DFT results

formula; symmetry; case; experiment; functional; remark; result
tetragonal BaPb3Ti4O12; I4mm; temperature: 300, bands: hse06, carriers: holes, doping: 19; -; strained cells' stresses (r²SCAN); -; longitudinal modulus, as AMSET was given it 135 GPa
NaIrS; P213; -; -; r²SCAN; -; volume 19.3 Å³/atom
1T-ZrS2; P-3m1; -; -; r²SCAN+rVV10; -; "hole mass in the heaviest direction 2.72 mₑ; holes' distance to the next band at their edge 0.42 eV; electrons' least distance to the next band, among the states near their edge 2.15 eV; holes' least distance to the next band, among the states near their edge 0.12 eV; distance from the electrons' edge to the other spin's 0.00 eV; distance from the holes' edge to the other spin's 0.00 eV"
trigonal LaZrTaO6; P321; -; -; r²SCAN; -; static dielectric constant 24.7
cubic Ag3(SeO4)Cl; P-43m; -; -; r²SCAN; -; formation energy -0.53 eV/atom
tetragonal NbSiAs; P4/nmm; -; -; r²SCAN+rVV10; -; "density 6.74 g/cm³; energy above competing phases -74 meV/atom; cohesive energy 5.56 eV/atom; states at Fermi level 0.18 per eV per atom"
orthorhombic Sr2Hf(CN2)4; Pmna; window: 1800 2500; -; GGA-PBEsol; -; "strongest infrared line between 1800 and 2500 cm⁻¹ 2083 cm⁻¹; strength of the strongest infrared line between 1800 and 2500 cm⁻¹ 8333 km/mol per formula unit; strength per volume of all the infrared lines between 1800 and 2500 cm⁻¹ 87.47 km/mol per Å³; share of the strongest infrared line between 1800 and 2500 cm⁻¹ in the strength of all 31 %; highest vibration at Γ, without the longitudinal shift 2216 cm⁻¹"
hexagonal NaLi2F3; P-62m; -; -; r²SCAN+rVV10; -; formation energy -2.96 eV/atom
orthorhombic PbS; Cmcm; -; PbS (Fm-3m): hole mass = 0.1 m_e (approximate); r²SCAN+rVV10; -; "hole mass in the heaviest direction 1.88 mₑ; holes' distance to the next band at their edge 0.77 eV; electrons' least distance to the next band, among the states near their edge 2.00 eV; holes' least distance to the next band, among the states near their edge 0.54 eV; mean electron mass within the layers 1.66 mₑ"
tetragonal Sc2In3; P4/m; -; -; DFT-LDA; -; volume 21.1 Å³/atom
LaOs3B2; P6/mmm; -; -; r²SCAN; -; net magnetic moment 0.00 μB/atom
TlFe3Te3; P21/m; -; -; r²SCAN+rVV10; -; "density 7.61 g/cm³; energy above competing phases 24 meV/atom; cohesive energy 3.64 eV/atom; states at Fermi level 0.62 per eV per atom"
hexagonal CaMg5B4; P-6m2; -; -; r²SCAN; -; volume 15.4 Å³/atom
GaF3; R-3c; gap: HSE06, wavelength: 589, thickness: 500; -; r²SCAN with independent particles and HSE06's gap; -; electronic permittivity by independent particles 2.12
ZrPI; Pmmn; -; -; HSE; -; calculated least direct gap 0.58 eV
cubic NiHg2In2; Pn-3m; -; -; r²SCAN; -; "mean absorption of a small sphere in water from 700 to 1350 nm 4.2 μm² per μm³; mean absorption of a small sphere in water from 400 to 700 nm 16.4 μm² per μm³"
trigonal Ca2LaP2; P-3m1; -; -; optB86b-vdW; -; formation energy -1.19 eV/atom
rhombohedral RbCuF6; R-3; -; -; r²SCAN; -; formation energy -1.63 eV/atom
orthorhombic AgTiO(AsO4); Pna21; -; -; r²SCAN; -; volume 13.7 Å³/atom
tetragonal HfH2Br2; P-4m2; element: H; -; a learned potential, harmonic, on a structure that the potential relaxed and DFT didn't; -; "lowest optical phonon at Γ (negative if imaginary) by a learned potential 60 cm⁻¹; highest phonon at Γ without the LO shift by a learned potential 1675 cm⁻¹; lowest phonon among the waves that double the cell (negative if imaginary) by a learned potential 14 cm⁻¹; most imaginary phonon (negative, or 0 if there is none) by a learned potential 0 cm⁻¹; top of the phonon spectrum by a learned potential 1851 cm⁻¹; mean phonon frequency by a learned potential 520 cm⁻¹"
cubic BaSbO3; Fm-3m; -; -; r²SCAN; -; volume 15.3 Å³/atom
rhombohedral Rb3I2; R-3m; -; -; r²SCAN; -; "width of the clear window above the lowest plasmon 4.19 eV; width of the hyperbolic range of photon energy 0.94 eV; chroma C* 40; lightness L* 40; redness a* 18; yellowness b* 36"
orthorhombic Cs2PtS2; Immm; -; -; r²SCAN+rVV10; -; formation energy -1.12 eV/atom
LuAlF6; Pca21; -; -; r²SCAN; without LO-TO splitting; highest zone-center phonon frequency 808 cm-1
tetragonal RbBr3; I4/mcm; -; -; DD-r²SCANH with spin-orbit coupling; -; calculated band gap 3.81 eV
tetragonal CaZrF6; P42/m; ISPIN = 1; -; r²SCAN; -; formation energy -4.14 eV/atom
monoclinic CsCuC4O4; Cm; -; -; DD-r²SCANH with spin-orbit coupling; -; excess of the least direct gap over the band gap by DD-r2SCANH 0.21 eV
cubic ZnSc2S4; Fd-3m; -; band gap = 2.07 eV (powder, diffuse reflectance); HSE; -; calculated band gap 1.54 eV
hexagonal SrNiP; P63/mmc; -; -; r²SCAN; -; "density 4.95 g/cm³; energy above competing phases -26 meV/atom; cohesive energy 4.23 eV/atom; states at Fermi level 0.68 per eV per atom"
tetragonal Na2SnAs2; I-42d; -; -; r²SCAN+rVV10; -; net magnetic moment 0.00 μB/atom
monoclinic MgSnF4; C2/c; -; -; r²SCAN+rVV10; -; volume 12.7 Å³/atom
half-Heusler LuPtSb; -; -; -; r²SCAN; -; net magnetic moment 0.00 μB/atom